1. Nb6CoRh [P-4m2]: MACE-MPA-0 (machine-learned potential) G$_H$ 75.06 GPa, isotropic Young's modulus in the Voigt–Reuss–Hill (VRH) scheme 199.7 GPa, C$_{11}$ 341.4 GPa, C$_{12}$ 125.6 GPa, C$_{13}$ 125.3 GPa, C$_{33}$ 331.4 GPa
2. MgSiN$_2$ [Cm, monoclinic]: DFT (PBEsol) G$_H$ 95.14 GPa, isotropic Young's modulus in the Voigt–Reuss–Hill (VRH) scheme 242.3 GPa, Hill-averaged Poisson ratio 0.273, polycrystalline longitudinal elastic wave velocity v$_l$ 9.876 km s⁻¹, v$_t$ (polycrystal) 5.517 km s⁻¹ [expt.: MgSiN2 (Pna21): shear modulus 113 GPa (powder), Young's modulus 281 GPa (ceramic), Poisson's ratio 0.237 (ceramic), longitudinal speed of sound 10.33 km/s (polycrystal), transverse speed of sound 5.99 km/s (polycrystal)]
3. CdMg$_5$Te$_6$ [P3m1, trigonal]: DFT (PBEsol) G$_H$ 12.06 GPa, isotropic Young's modulus in the Voigt–Reuss–Hill (VRH) scheme 32.66 GPa, C$_{11}$ 57.01 GPa, C$_{12}$ 29.42 GPa, C$_{13}$ 25.87 GPa
4. Sc10Sb3P5Te2 [Amm2]: MACE-MPA-0 (machine-learned potential) G$_H$ 47.78 GPa, isotropic Young's modulus in the Voigt–Reuss–Hill (VRH) scheme 118.0 GPa, Hill-averaged Poisson ratio 0.235, polycrystalline longitudinal elastic wave velocity v$_l$ 5.503 km s⁻¹, v$_t$ (polycrystal) 3.237 km s⁻¹, Θ$_D$ (elastic) 379.5 K
5. Ag2CdSnSe2Te2 [C2]: PET-OMat-S (machine-learned potential) G$_H$ 13.02 GPa, isotropic Young's modulus in the Voigt–Reuss–Hill (VRH) scheme 35.14 GPa, Hill-averaged Poisson ratio 0.350, polycrystalline longitudinal elastic wave velocity v$_l$ 3.169 km s⁻¹, v$_t$ (polycrystal) 1.523 km s⁻¹, Θ$_D$ (elastic) 160.9 K
6. LaCu$_2$O$_4$ [I4$_1$/a, tetragonal]: SevenNet-l3i5 (machine-learned potential) G$_H$ 41.17 GPa, isotropic Young's modulus in the Voigt–Reuss–Hill (VRH) scheme 112.5 GPa, C$_{11}$ 177.3 GPa, C$_{12}$ 96.57 GPa, C$_{13}$ 111.6 GPa, C$_{33}$ 320.7 GPa
7. PbZnS$_2$ [P4/mmm, tetragonal]: MACE-MPA-0 (machine-learned potential) G$_H$ 26.33 GPa, isotropic Young's modulus in the Voigt–Reuss–Hill (VRH) scheme 68.97 GPa, C$_{11}$ 95.49 GPa, C$_{12}$ 48.75 GPa, C$_{13}$ 38.27 GPa, C$_{33}$ 103.0 GPa
8. La$_5$As$_4$Bi [I4/mmm, tetragonal]: SevenNet-0 (machine-learned potential) G$_H$ 25.35 GPa, isotropic Young's modulus in the Voigt–Reuss–Hill (VRH) scheme 66.54 GPa, C$_{11}$ 87.51 GPa, C$_{12}$ 58.59 GPa, C$_{13}$ 28.00 GPa, C$_{33}$ 128.7 GPa
9. LaBiO$_4$ [C2/c, monoclinic]: MACE-MPA-0 (machine-learned potential) G$_H$ 47.78 GPa, isotropic Young's modulus in the Voigt–Reuss–Hill (VRH) scheme 125.0 GPa, Hill-averaged Poisson ratio 0.308, polycrystalline longitudinal elastic wave velocity v$_l$ 4.801 km s⁻¹, v$_t$ (polycrystal) 2.529 km s⁻¹, Θ$_D$ (elastic) 339.4 K
10. Zr$_2$V$_2$Ge$_3$ [C2/m, monoclinic]: PET-OMAD-S (machine-learned potential) G$_H$ 57.15 GPa, isotropic Young's modulus in the Voigt–Reuss–Hill (VRH) scheme 150.5 GPa, Hill-averaged Poisson ratio 0.317, polycrystalline longitudinal elastic wave velocity v$_l$ 5.443 km s⁻¹, v$_t$ (polycrystal) 2.818 km s⁻¹, Θ$_D$ (elastic) 368.5 K
11. Sr$_2$ZrO$_2$Se$_2$ [I4/mmm, tetragonal]: r2SCAN meta-GGA G$_H$ 51.24 GPa, isotropic Young's modulus in the Voigt–Reuss–Hill (VRH) scheme 125.7 GPa, C$_{11}$ 196.0 GPa, C$_{12}$ 79.50 GPa, C$_{13}$ 25.39 GPa
12. Eu2Au4GaGe3 [P-4m2]: MACE-MPA-0 (machine-learned potential) G$_H$ 20.95 GPa, isotropic Young's modulus in the Voigt–Reuss–Hill (VRH) scheme 57.64 GPa, C$_{11}$ 107.3 GPa, C$_{12}$ 49.67 GPa, C$_{13}$ 69.90 GPa, C$_{33}$ 106.7 GPa
13. MgCuSSe [R3m, rhombohedral]: SevenNet-0 (machine-learned potential) G$_H$ 9.36 GPa, isotropic Young's modulus in the Voigt–Reuss–Hill (VRH) scheme 26.49 GPa, C$_{11}$ 68.65 GPa, C$_{12}$ 44.86 GPa, C$_{13}$ 42.04 GPa, C$_{33}$ 77.19 GPa
14. HfV$_2$N$_3$ [P2$_1$/m, monoclinic]: MACE-MPA-0 (machine-learned potential) G$_H$ 89.11 GPa, isotropic Young's modulus in the Voigt–Reuss–Hill (VRH) scheme 232.5 GPa, Hill-averaged Poisson ratio 0.304, polycrystalline longitudinal elastic wave velocity v$_l$ 5.917 km s⁻¹, v$_t$ (polycrystal) 3.138 km s⁻¹, Θ$_D$ (elastic) 486.9 K
15. MgGeS$_2$ [P4/mmm, tetragonal]: GAM G$_H$ 41.63 GPa, isotropic Young's modulus in the Voigt–Reuss–Hill (VRH) scheme 100.7 GPa, C$_{11}$ 116.0 GPa, C$_{12}$ 29.55 GPa, C$_{13}$ 27.98 GPa
16. NaTi2Cl6 [P-31m]: DFT (PBEsol) (remark: doubtful: it relaxed to a cell whose proportions differ from the given one's by over 8%) G$_H$ 12.61 GPa, isotropic Young's modulus in the Voigt–Reuss–Hill (VRH) scheme 32.48 GPa, C$_{11}$ 57.53 GPa, C$_{12}$ 21.36 GPa, C$_{13}$ 16.38 GPa, C$_{33}$ 26.27 GPa